Simulation summary

Compound; Space group; Case; Functional; Remark; Result; observed
27R-carborundum; -; +1.2% biaxial strain in the (0001) plane; DFT-PBEsol; -; "hole mass (harmonic mean over directions) 0.618 m_e; energy relative to the unstrained cell 5.350 meV/atom; mean in-plane stress, positive in tension 6.821 GPa"; unstrained SiC (phase not stated): hole mass = 1 m_e (mean value)
HfCrCSi; No. 160; -; PET-OMat-S (machine-learned potential); -; volume 13.3 Å³/atom; -
LiAg3; No. 139; -; DFT-PBE; -; volume 17.2 Å³/atom; -
Tl3NbSe4; I-43m; -2% biaxial strain in the (110) plane; DFT-PBE; -; calculated band gap 1.96 eV; -
Li3V3NbO8; C2/m; -3% biaxial strain in the (001) plane; DFT-PBEsol; -; "density of states within about 0.4 eV of the Fermi level 0.477 states/eV per atom; spin polarisation near the Fermi level 7.95 %; largest spin moment on one atom 1.076 μB; energy relative to the unstrained cell 15.10 meV/atom; mean in-plane stress, positive in tension -7.732 GPa"; -
MgZnO2; Pm; +2% biaxial strain in the (010) plane; DFT-PBE; -; "hole mass (harmonic mean over directions) 0.870 m_e; energy relative to the unstrained cell 5.327 meV/atom; mean in-plane stress, positive in tension 3.689 GPa"; -
hafnium germanate (HfGeO4); No. 113; -1.2% biaxial strain in the (001) plane; DFT-PBEsol; -; volume 10.7 Å³/atom; unstrained HfGeO4 (I41/a): volume = 10.34 Å³/atom (diffraction)
GeSiO4; P-421m; -; DFT-PBE; without LO-TO splitting; highest zone-center phonon frequency 847 cm-1; -